{"compound": "NiFe(10-10)", "space_group": "#166", "system": "film 4.3 angstroms in thickness", "method": "PBE", "net moment [μB per atom]": 1.78}
{"compound": "4H-SiC(10-10)", "system": "10.7 Å film with H-terminated surfaces", "method": "LDA", "electron affinity [eV]": 2.34}
{"compound": "ZrSSe", "space_group": "#164", "system": "nanosheet, 2-layer", "method": "rev-vdW-DF2", "ionization potential [eV]": 6.07}
{"compound": "BaMn2As2", "space_group": "I4/mmm", "system": "(101) surface, 7.5 Å film", "method": "PBE", "remark": "not the ground state", "surface energy [J/m²]": 0.80}
{"compound": "Re", "space_group": "#194", "system": "neutral vacancy (VRe) (site 1 of 2), 36-atom simulation cell, with respect to the elemental phases", "method": "LDA", "remark": "doubtful: it includes the strain energy of another functional's geometry", "defect formation energy [eV]": 4.40}
{"compound": "MoSeTe", "system": "neutral Se-on-Mo antisite (SeMo) in a sheet, 36-atom supercell", "method": "PBE", "remark": "doubtful", "electron affinity [eV]": 4.69}
{"compound": "InGaAlAs3(010)", "space_group": "#44", "system": "film 10.4 angstroms in thickness", "method": "PBEsol", "remark": "doubtful: it includes the strain energy of another functional's geometry", "surface energy [J/m²]": 0.67}
{"compound": "SrTiO3", "space_group": "#160", "method": "PBEsol+U", "remark": "doubtful: this method may have relaxed the cell to another structure than the given one", "volume [Å³ per atom]": 12.0, "experiment": "SrTiO3 (Pm-3m): volume 11.91 Å³/atom (diffraction)"}
{"compound": "ilmenite-type NaBiO3(11-20)", "system": "film 5.6 angstroms in thickness", "method": "SevenNet-0 (machine-learned potential)", "surface energy [J/m²]": 0.67}
{"compound": "zinc-blende Si0.5Ge0.5(110)", "space_group": "#216", "system": "4.0 Å film with H-terminated surfaces", "method": "HSE06@PBE", "ionization potential [eV]": 5.46}
{"compound": "In2Ga2AlP5", "space_group": "Cm", "system": "(010) surface, 6.0 Å film", "method": "r2SCAN", "ionization potential [eV]": 5.60}
{"compound": "BaPbSn2O6", "space_group": "Fm-3m", "method": "PBEsol", "bulk modulus [GPa]": 157}
{"compound": "ordered K0.5Na0.5Li3PbO4", "space_group": "#1", "system": "neutral Pb vacancy (VPb) (site 1 of 2), 36-atom supercell", "method": "PBEsol+D3", "net spin moment of the cell [μB]": 4, "largest spin moment on one atom [μB]": 0.483}
{"compound": "ordered W0.5Mo0.5S0.25Te1.75", "space_group": "#6", "system": "neutral W vacancy (VW) (10-fold site), 24-atom supercell", "method": "rev-vdW-DF2", "largest shift of a host atom [Å]": 0.429}
{"compound": "BiSbSTe2", "space_group": "#160", "system": "nanosheet, 2-layer", "method": "LDA+SOC", "remark": "doubtful", "ionization potential [eV]": 5.07}
{"compound": "ordered In0.5Al0.5P0.75As0.25", "space_group": "#8", "system": "+0.5% biaxial strain in the (001) plane, indexed on the ordered cell", "method": "PBEsol", "lattice constant a [Å]": 13.44, "lattice constant b [Å]": 4.070, "lattice constant c [Å]": 6.975}
{"compound": "α-WSi2", "system": "Sn incorporated on the Si sublattice (SnSi), site fraction 1/18", "method": "PBEsol", "substitution energy [eV]": 2.24}
{"compound": "MgSiAs2(11-20)", "space_group": "#156", "system": "film 8.0 angstroms in thickness", "method": "PBEsol", "surface energy [J/m²]": 0.33}
{"compound": "Zr2CN", "space_group": "R-3m", "method": "SevenNet-0 (machine-learned potential)", "volume [Å³ per atom]": 12.7}
{"compound": "Ge3Si3N8", "space_group": "P-6", "system": "neutral Si-on-Ge antisite, 28-atom cell", "method": "RPBE", "theoretical widest gap near the Fermi level [eV]": 3.584, "theoretical gap between filled and empty levels [eV]": 3.584}
{"compound": "MgAg3(100)", "space_group": "#139", "system": "film 6.1 angstroms in thickness", "method": "PBE", "remark": "doubtful: it includes the strain energy of another functional's geometry", "surface energy [J/m²]": 0.88}
{"compound": "BAlAsBi(11-20)", "space_group": "#160", "system": "film 5.9 angstroms in thickness", "method": "PBEsol", "electron affinity [eV]": 4.38}
{"compound": "γ-InSe", "method": "PBE+D3", "energy of formation [eV per atom]": -0.55, "experiment": "formation enthalpy -118 kJ/mol (at 298 K)"}
{"compound": "Ge(001)", "system": "8.5 Å film with H-terminated surfaces", "method": "r2SCAN+D3(BJ)", "electron affinity [eV]": 3.34}
{"compound": "V2W2MoC3N2", "space_group": "Cm", "system": "S substituting for C (next to 2 Mo, 1 V and 3 W), 11.1% S", "method": "LDA", "density of states within about 0.4 eV of the Fermi level [states/eV per atom]": 0.213}
{"compound": "orthorhombic MgSiN2", "space_group": "Pna21", "system": "(010) surface, 12.9 Å film", "method": "PBEsol", "theoretical band gap [eV]": 3.01, "experiment": "bulk MgSiN2 (Pna21): band gap 5.6 eV (X-ray emission and absorption)"}
{"compound": "AuAg3", "system": "(0001) slab, about 7 Å thick, with platinum in place of the outermost silver", "method": "revPBE", "work function [eV]": 5.61}
{"compound": "Ag", "space_group": "Fm-3m", "system": "Li substituting for Ag, 1 in 27", "method": "WC", "remark": "doubtful: it includes the strain energy of another functional's geometry", "substitution energy [eV]": -0.58}
{"compound": "RuOCl2", "space_group": "#71", "system": "nanosheet, 1-layer slab", "method": "LDA", "remark": "doubtful: it includes the strain energy of another functional's geometry", "energy of formation [eV per atom]": -0.99}
{"compound": "Ta2O5(010)", "space_group": "#65", "system": "film 6.5 angstroms in thickness", "method": "LDA", "electron affinity [eV]": 4.12, "experiment": "Ta2O5 (phase not stated): electron affinity 3.2 eV"}
{"compound": "Fe4Co(10-11)", "space_group": "#166", "system": "film 6.2 angstroms in thickness", "method": "PBE", "remark": "doubtful", "density of states within about 0.2 eV of the Fermi level [states/eV per atom]": 2.220}
{"compound": "Zn3SeTe2", "space_group": "#156", "method": "PBEsol+D3", "volume [Å³ per atom]": 26.2}